{"formula": "Zr4C3Si", "sg": "P63/mmc, No. 194", "xc": "PET-MAD-S 1.6 (machine-learned potential)", "bulk modulus K [GPa]": 171}
{"formula": "Sr2TiNbO6", "sg": "P4/mmm, No. 123", "xc": "MACE-MPA-0 (machine-learned potential)", "bulk modulus K [GPa]": 173}
{"formula": "GeWO5", "sg": "Amm2", "xc": "PET-OMAD-S (machine-learned potential)", "bulk modulus K [GPa]": 191}
{"formula": "GaAl2NP2", "sg": "P3m1, No. 156", "xc": "PET-MAD-S 1.6 (machine-learned potential)", "bulk modulus K [GPa]": 100}
{"formula": "CdMnSe2", "sg": "I-42d, No. 122", "xc": "SevenNet-0 (machine-learned potential)", "bulk modulus K [GPa]": 53}
{"formula": "α-Li2O", "xc": "DFT (LDA)", "bulk modulus K [GPa]": 94, "experiment": "bulk modulus = 90 GPa (anti-fluorite)"}
{"formula": "TaWMo2C4", "sg": "P-6m2, No. 187", "xc": "PET-MAD-S 1.6 (machine-learned potential)", "bulk modulus K [GPa]": 262}
{"formula": "SnGeO3", "sg": "Cm, No. 8", "xc": "MACE-MPA-0 (machine-learned potential)", "bulk modulus K [GPa]": 43}
{"formula": "CuAu-ordered GaAlAs2", "sg": "P-4m2", "xc": "MACE-MPA-0 (machine-learned potential)", "bulk modulus K [GPa]": 74}
{"formula": "ScAl3O6", "sg": "R-3, No. 148", "xc": "DFT (r2SCAN)", "bulk modulus K [GPa]": 197}
{"formula": "WN", "sg": "P63/mmc, No. 194", "xc": "PET-OMat-S (machine-learned potential)", "bulk modulus K [GPa]": 382, "experiment": "WN (P-6m2): bulk modulus = 342 GPa (powder, hydrostatic volume compression)"}
{"formula": "ZrTaSe2Te2", "sg": "P2/m, No. 10", "xc": "SevenNet-l3i5 (machine-learned potential)", "remark": "doubtful: it relaxed to a cell whose proportions differ from the given one's by over 8%", "bulk modulus K [GPa]": 11}
{"formula": "omega-phase Ti", "xc": "PET-MAD-S 1.6 (machine-learned potential)", "bulk modulus K [GPa]": 103, "experiment": "bulk modulus = 111 GPa (polycrystal, resonant ultrasound)"}
{"formula": "Se", "sg": "Pm-3m, No. 221", "xc": "DFT-PBEsol", "bulk modulus K [GPa]": 82, "experiment": "Se (P3221): bulk modulus = 14.9 GPa (single crystal, high-pressure single-crystal X-ray diffraction)"}
{"formula": "Ag", "sg": "Fm-3m", "xc": "DFT-PBE", "bulk modulus K [GPa]": 93, "experiment": "bulk modulus = 100 GPa (fcc, commercial purity)"}
{"formula": "C", "sg": "Ia-3, No. 206", "xc": "MACE-MPA-0 (machine-learned potential)", "bulk modulus K [GPa]": 387, "experiment": "C (diamond, Fd-3m): bulk modulus = 440 GPa"}
{"formula": "KLi2AuO2", "sg": "P1, No. 1", "xc": "MACE-MPA-0 (machine-learned potential)", "bulk modulus K [GPa]": 29}
{"formula": "tetragonal BiOCl", "xc": "DFT (LDA)", "bulk modulus K [GPa]": 74, "experiment": "BiOCl (P4/nmm): bulk modulus = 54 GPa (nanostructure, high-pressure X-ray diffraction)"}
{"formula": "B2 AlNi", "xc": "CHGNet 0.3.0 (machine-learned potential)", "bulk modulus K [GPa]": 159, "experiment": "bulk modulus = 166 GPa"}
{"formula": "CaGa2Sb2", "sg": "R-3m, No. 166", "xc": "PET-MAD-S 1.6 (machine-learned potential)", "bulk modulus K [GPa]": 46}
{"formula": "SnTi2O6", "sg": "C2, No. 5", "xc": "DFT-PBEsol", "bulk modulus K [GPa]": 6}
{"formula": "ErS", "sg": "Fm-3m, No. 225", "xc": "DFT-PBE", "remark": "not the ground state", "bulk modulus K [GPa]": 68, "experiment": "bulk modulus = 101.5 GPa (isothermal, static compression)"}
{"formula": "cubic Laves phase CaPd2", "xc": "DFT (r2SCAN)", "bulk modulus K [GPa]": 105}
{"formula": "Sc2AlN3", "sg": "P4/mmm, No. 123", "xc": "DFT (r2SCAN)", "bulk modulus K [GPa]": 222}
{"formula": "cubic BaTiO3", "sg": "Pm-3m", "case": "at 4 GPa, started as Pm-3m", "xc": "rigid-ion Morse (force field)", "bulk modulus K [GPa]": 181, "experiment": "BaTiO3 (cubic perovskite, Pm-3m) at ambient pressure: bulk modulus = 200 GPa"}
{"formula": "HfSiC2", "sg": "R3m, No. 160", "xc": "SevenNet-l3i5+D3(BJ) (machine-learned potential)", "bulk modulus K [GPa]": 163}
{"formula": "W3CoSi8", "sg": "Immm, No. 71", "xc": "PET-OMat-S (machine-learned potential)", "bulk modulus K [GPa]": 200}
{"formula": "ordered InSb0.5P0.5", "sg": "P-4m2, No. 115", "xc": "r2SCAN+D3(BJ)-ATM", "bulk modulus K [GPa]": 56}
{"formula": "TaN", "sg": "P63/mmc, No. 194", "xc": "DFT (LDA)", "bulk modulus K [GPa]": 384, "experiment": "TaN (phase not stated): bulk modulus = 288 GPa"}
{"formula": "ScAgCl4", "sg": "P2/m, No. 10", "xc": "PBE+D3(BJ)", "bulk modulus K [GPa]": 17}
{"formula": "TiNbN2", "sg": "C2/m", "xc": "DFT (LDA)", "bulk modulus K [GPa]": 334}
{"formula": "InB3N4", "sg": "P-43m, No. 215", "xc": "vdW-DF2", "bulk modulus K [GPa]": 228}